With MGGAC, we obtain for InBN2 (I-42d, no. 122) a calculated lowest direct band-gap energy E_dir of 2.485 eV.
With DFT-r2SCAN, we obtain for the (001) surface of B19 WIr (Pmma) (9.6 Å film) a work function φ of 5.15 eV.
Calculations on the Rb2TlBr3 (001) surface (Immm, no. 71) (7.2 Å thick) with DFT-HSE06 yield an electron affinity of 1.12 eV.
With DFT-PBEsol, we obtain for an arsenic substitutional on oxygen (site 1 of 3) in triclinic double perovskite strontium magnesium molybdenum oxide (on 1 of 18 sublattice sites) a cell length a of 5.675 angstrom, a lattice parameter b of 5.739 angstrom, a c-axis lattice parameter of 5.581 angstrom, a ⟨d⟩ from the doped site to its 2 NNs of 2.444 angstrom and a volume change per atom of 6.923 %.
Calculations on the (110) surface of SrGeN2 (I-42d) (8.0 Å film) with DFT (LDA) (remark: doubtful: it includes the strain energy of another functional's geometry) yield an E_surf of 1.32 J m-2.
With DFT-PBEsol, we obtain for the (010) surface of PtSeTe (P21/m) (7.8 Å film) an average nearest-neighbor distance of 2.491 angstrom, a slab thickness between the outermost nuclei of 6.051 angstrom and a shortest interatomic contact of 2.383 angstrom.
Calculations on the Y4N3 (11-20) surface (R-3m, no. 166) (8.6 Å thick) with r2SCAN+D3(BJ)-ATM (remark: doubtful: it includes the strain energy of another functional's geometry) yield an E_surf of 2.04 J m-2.
With r2SCAN+D3(BJ)-ATM, we obtain for a tin substitutional on aluminum (site 9 of 9) in InAl9Sb10 (P1, no. 1) (on 1 of 18 sublattice sites) a substitutional energy of 1.32 eV.
Calculations on the Pt2GeSi2 (010) surface (P2_1/m, no. 11) (3.6 Å thick) with DFT-PBEsol yield a calculated electronic band gap of 0.00 eV.
With SevenNet-0 (machine-learned potential), we obtain for PbSnTeS (Pmmm, no. 47) a Debye characteristic temperature from elastic data of 165.7 K.
Calculations on a neutral aluminum vacancy defect in Ba2Al (I4/mmm, no. 139) (27-atom simulation cell, Al-rich chemical potentials) with r2SCAN+SOC (remark: doubtful) yield a defect formation energy of 0.43 eV.
With DFT-PBEsol, we obtain for a neutral carbon vacancy defect in V2CGe (R3m, no. 160) (28-atom supercell) an average DOS within approximately ±0.4 eV of the Fermi level of 0.627 states/eV per atom.
Calculations on a gold substitutional on platinum (site 2 of 2) in MgScPt4Si2 (Amm2, no. 38) (on 1 of 12 sublattice sites) with DFT-HSE06 yield a substitutional energy of 1.23 eV.
Calculations on Ca2Pt2Sn (Immm, no. 71) with DFT-PBEsol yield a formation energy per atom of -0.91 eV per atom.
With DFT-HSE06, we obtain for Fr4Zn2Cd2SbAs3 (Imm2, no. 44) a mean atomic volume of 36.2 Å3/atom.
Calculations on Hf5ZrS3 (R3) with RPA@r2SCAN yield a formation energy per atom of -1.15 eV per atom.
Calculations on a neutral barium vacancy defect (next to 9 Ba, 1 In and 3 Mg) in Ba6Mg2In (Fmmm, no. 69) (27-site supercell, all Δμ = 0 relative to the elemental phases) with DFT-r2SCAN yield a defect formation energy of 1.54 eV.
Calculations on wurtzite-stannite MgCu2SiS4 with DFT-PBEsol yield a mean atomic volume of 18.3 Å3/atom. As measured, MgCu2SiS4 (Pmn21) has a volume of 18.83 Å³/atom (293 K, diffraction).
With DFT-HSE06, we obtain for Zr2AgS4 (Fd-3m) an average DOS within approximately ±0.4 eV of the Fermi level of 0.352 states/eV per atom.
Calculations on the V7Co (100) surface (I4/mmm, no. 139) (6.2 Å thick) with DFT-HSE06 yield an average DOS within approximately ±0.2 eV of the Fermi level of 0.803 states/eV per atom.
Calculations on the GdPtSi (110) surface (I4_1md, no. 109) (5.8 Å thick) with DFT-PBEsol yield a work function φ of 3.82 eV.
Calculations on a two-dimensional structure of SbSeCl (P3m1, no. 156) (3 ML) with HSE06+D3(BJ) (remark: doubtful) yield a VBM depth below vacuum of 4.59 eV.
With DFT-r2SCAN, we obtain for Pb substituting for Cu in Cu2In2S3Te (C2) (1 in 8) a cell length a of 13.02 angstrom, a lattice parameter b of 5.778 angstrom, a c-axis lattice parameter of 5.770 angstrom, a ⟨d⟩ from the doped site to its 4 NNs of 2.896 angstrom and a volume change per atom of 4.311 %.
Calculations on a neutral calcium antisite on the ruthenium site in Ca2RuZn3 (R-3m, no. 166) (24-site supercell, all Δμ = 0 relative to the elemental phases) with DFT (LDA) (remark: doubtful: it includes the strain energy of another functional's geometry) yield a defect formation energy of 1.10 eV.